Simulation summary

Nb2Ta2HfC5 (space group P-1) (P-1 order) was studied in PBE, where its density of electronic states g(E) within roughly 0.4 eV on either side of the Fermi level equals 0.308 states/eV per atom. Within PBEsol, theta-Al2O3 (space group C2/m) (+3% biaxial strain in the (001) plane) (remark: doubtful) is found to have a strain energy per atom of 19.97 meV per atom. Within LDA, Al5Ta (space group R-3c) (+1.5% uniaxial strain along [0001]) (remark: doubtful) is found to have a strain energy per atom of 2.696 meV per atom. Pt2Ti2SiGe (space group P-4m2) (-3.6% uniaxial strain along [100]) was studied in PBEsol, where its strain energy per atom equals 12.71 meV per atom and its uniaxial stress σ (positive in tension) equals -6.372 GPa. Within PBEsol, tetrataenite (FeNi) is found to have a cell parameter a of 2.467 Å, a lattice constant c of 3.534 Å, a ρ_calc of 8.844 g/cc, a mean distance to the closest neighbouring atom of 2.467 Å, a minimum first-shell coordination distance d_min of Fe of 2.467 Å and a d_max from Fe to its first coordination shell of 2.483 Å. In experiments on it, a = 2.533, c = 3.582 Å (diffraction). In experiments on FeNi (tetrataenite, P4/mmm), the density is 8.275 g/cm³ (calculated from cell). Within PBEsol, an isolated sheet of GaAl2In3Se6 (+2.25% biaxial strain in its plane) is found to have a strain energy per atom of 7.509 meV per atom and an avg. in-plane σ2D (tension > 0) of 1.625 N/m. Within PBE+D3(BJ), BiCl3 (space group P-31m) (remark: without LO-TO splitting) is found to have a maximum zone-center phonon frequency (no LO-TO splitting) of 238 cm^-1. Na2NiCoAs2 (space group P-4m2) (-1.5% biaxial strain in the (110) plane) was studied in PBE, where its total magnetic moment per atom equals 0.28 μB per atom. Within MACE-MPA-0 (machine-learned potential), In2Mg2O5 (space group P63/mmc) is found to have a ΔEf of -2.12 eV per atom. Within MACE-MPA-0 (machine-learned potential), GdScO3 (space group Pmm2) is found to have a ΔEf of -3.37 eV per atom. In5ScN6 (space group P31m) (on the lattice of In5AlN6) was studied in PBE0, where its calculated minimum direct band gap equals 2.521 eV. An isolated sheet of SnSeTe was studied in PW91, where its E_vac − E_CBM equals 5.20 eV. Within PBE, cubic FeBaO3 (no spin) (remark: doubtful) is found to have a density of electronic states g(E) within roughly 0.4 eV on either side of the Fermi level of 1.266 states/eV per atom. wurtzite BAs (space group P63mc) was studied in HSE06, where its calculated Eg equals 1.87 eV. In experiments on BAs (zincblende, F-43m), the band gap is 1.83 eV (single crystal, UV-Vis transmission). NbTaYLaO8 (space group P2) was studied in PBEsol, where its minimum first-shell coordination distance d_min of La equals 2.390 Å and its d_max from La to its first coordination shell equals 2.572 Å. SnPbCs2Cl6 (space group P4/mmm) (+1.5% shear strain between [110] and [001]) was studied in PBE, where its mean distance to the closest neighbouring atom equals 3.054 Å, its minimum first-shell coordination distance d_min of Pb equals 2.839 Å and its d_max from Pb to its first coordination shell equals 2.884 Å. Within LDA, Ga3As2P (space group P3m1) is found to have a mean atomic volume of 21.2 Å^3/atom. LiInO2 (space group P-6m2) was studied in HSE06@PBE, where its calculated minimum direct band gap equals 2.338 eV. MoPF (space group P-6m2) was studied in vdW-DF, where its total magnetic moment per atom equals 0.09 μB per atom. Zn3CdS4 (space group P3m1) was studied in LDA, where its ΔEf equals -0.90 eV per atom. ScYO3 (space group P63/mmc) was studied in PET-MAD-S 1.6 (machine-learned potential), where its mean atomic volume equals 14.1 Å^3/atom. fluorite-type CoSi2 (space group Fm-3m) (at 5 GPa) was studied in LAK, where its mean atomic volume equals 12.4 Å^3/atom. Experiment gives CoSi2 (Fm-3m) at ambient pressure a volume of 12.87 Å³/atom (diffraction). Within SevenNet-0 (machine-learned potential), Li3Y (space group Fm-3m) is found to have a compression modulus of 23 GPa. Within PBEsol, tetragonal SrTiO3 (space group I4/mcm) (+2% uniaxial strain along [001], other dimensions held) is found to have a strain energy per atom of 4.744 meV per atom and a uniaxial stress σ (positive in tension) of 6.242 GPa. β-quartz germanium oxide (at 6 GPa) was studied in r²SCAN, where its calculated minimum direct band gap equals 4.058 eV. In experiments on GeO2 (rutile, P42/mnm) at ambient pressure, the band gap is 4.6 eV. Within PBE, Nb2PbBaO6 (space group Fm-3m) is found to have a mean atomic volume of 13.8 Å^3/atom. An isolated sheet of MoWO6 (+0.5% uniaxial strain along a shortest lattice vector) was studied in revTPSS (remark: doubtful), where its IP equals 8.12 eV. Na6S5O (space group P31m) (-1.5% biaxial strain in the (0001) plane, other dimensions held) was studied in PBEsol (remark: doubtful), where its total (electronic + ionic) dielectric constant equals 7.9. Within revPBE, TiHfSr2O6 (space group Pmm2) (+2.25% uniaxial strain along [100]) is found to have an effective mass of electrons of 1.31 m0. Within LDA, Ta3ZrSi4 (space group Pmm2) (at 12 GPa) is found to have a d_max from Si to its first coordination shell of 2.909 Å and a dilatation ΔV/V of -7.220 %. Within MACE-MPA-0 (machine-learned potential), NiRuSi2 (space group P21) (-1% uniaxial strain along [001]) (remark: without LO-TO splitting) is found to have a maximum zone-center phonon frequency (no LO-TO splitting) of 376 cm^-1. Within PBE, RuNb (space group P4/mmm) (+3.6% shear strain between [110] and [001]) is found to have a mean distance to the closest neighbouring atom of 2.704 Å, a minimum first-shell coordination distance d_min of Ru of 2.704 Å and a d_max from Ru to its first coordination shell of 3.414 Å.